{"compound": "Ca2FeMoO6", "space_group": "P21/c, No. 14", "method": "PBE+U", "highest spin moment of any atom [μB]": 3.730, "experiment": "ordered moment = 4 μB (for Fe, neutron diffraction)"}
{"compound": "Cr2O3", "space_group": "R-3c", "method": "DFT (PBEsol)", "highest spin moment of any atom [μB]": 2.432, "experiment": "ordered moment = 2.8 μB (for Cr, 4.2 K)"}
{"compound": "LaMnBiO", "space_group": "P4/nmm, No. 129", "system": "under 4 GPa pressure", "method": "DFT (PBEsol)", "highest spin moment of any atom [μB]": 3.460}
{"compound": "tetragonal strontium nickel molybdate", "method": "PBEsol+U", "remark": "not the ground state", "highest spin moment of any atom [μB]": 1.744, "experiment": "ordered moment = 1.88 μB (for Ni, at 20 K, by neutron diffraction, on a powder)"}
{"compound": "V2GeO4F2", "space_group": "Pnma", "system": "-2% biaxial strain in the (100) plane", "method": "r2SCAN meta-GGA", "highest spin moment of any atom [μB]": 1.519, "E_strained − E_unstrained [meV/atom]": 3.187}
{"compound": "MgFeF5", "space_group": "C2/c", "method": "PBE+U", "highest spin moment of any atom [μB]": 4.440}
{"compound": "CrB2O4F", "space_group": "P32, No. 145", "method": "PBE+U", "highest spin moment of any atom [μB]": 3.000}
{"compound": "GdNiO3", "space_group": "Pnma", "method": "PBE+U", "highest spin moment of any atom [μB]": 6.850}
{"compound": "VWN2Se2", "space_group": "P4/mmm, No. 123", "system": "+3% biaxial strain parallel to (001), zero out-of-plane strain", "method": "r²SCAN+rVV10", "highest spin moment of any atom [μB]": 1.532}
{"compound": "CdCoO2", "space_group": "P-4m2, No. 115", "system": "+1% [110] uniaxial strain, lateral dimensions fixed", "method": "DFT (PBE)", "highest spin moment of any atom [μB]": 2.527}
{"compound": "CdCl2-type nickel(II) iodide", "method": "DFT-LDA", "remark": "not the ground state", "highest spin moment of any atom [μB]": 1.135, "experiment": "ordered moment = 1.6 μB (for Ni, at 4.2 K)"}
{"compound": "SnGeRhVTe6", "system": "2D form, under an in-plane biaxial strain of +4.8%", "method": "PW91", "highest spin moment of any atom [μB]": 1.983}